Computed values

With the RPA on the spins' coupling (on r2SCAN+U's orbitals), we obtain for CoC₂PO₄NH₆ (P1̄) (remark: too small to rank the orders) an E_AFM − E_FM (RPA) of -4 meV per magnetic atom.

Calculations on KCa₅Mg₅AlSi₁₂O₃₆ (C2) with DFT-r2SCAN yield a ρ of 3.30 g/cm³, a signed distance to the hull of all other phases (positive above) of 18 meV per atom and an atomization energy per atom of 6.18 eV per atom.

With r2SCAN+rVV10, we obtain for the (111̄) face of Bi₅In₂O₁₂ (C2/m) a γ_surf of 0.6 J/m^2.

Calculations on LaYO₂(O₂) (Cm) with DFT-HSE06 yield a Young's modulus calculated with HSE06 of 152 GPa, a shear modulus G of 58 GPa, a modulus of volume elasticity of 140 GPa and a Debye characteristic temperature of 437 K.

With DFT-r2SCAN, we obtain for Nd₅Ru₂O₁₂ (C2/m) (remark: 4f moments left out) a net magnetic moment μ of 0.0 μ_B/atom.

With DFT-r2SCAN, we obtain for the (110) face of Sr₂Fe(CN)₂ (Ibam) (spin-restricted) a γ_surf of 1.0 J/m^2.

Calculations on Hg₃ZnTe₄ (I4̄2m) with DFT-HSE06 yield a calculated bandgap energy of 0.5 eV.

Calculations on TaZn3 (Pm-3m) with DFT-r2SCAN yield a ρ of 10.66 g/cm³, a signed distance to the hull of all other phases (positive above) of 14 meV per atom, an atomization energy per atom of 3.20 eV per atom and a Fermi-level density of states of 0.29 per eV per atom.

Calculations on Li₂CeAs₂ (P3̄m1) with DFT-r2SCAN yield an E_f of -1.1 eV per atom.

With DFT-r2SCAN, we obtain for Ag₄Bi₂O₅ (Pnna) a V/N of 17 A^3/atom. In experiments on it, the volume is 16.22 Å³/atom (diffraction).

With r2SCAN+DMFT at 600 K with no U on the anions and a fixed double counting, we obtain for Cu5O2(AsO4)2 (P-1) (double counting: fixed, bands: r2scan, kelvin: 600) a magnetic-ion character at the poorer band edge in DMFT, set to 0 if gapless or if a wide band determines the gap of 0.00 %.

Calculations on the (111) face of Fe₅Pt₃ (Cmmm) with DFT-r2SCAN yield a γ_surf of 2.1 J/m^2.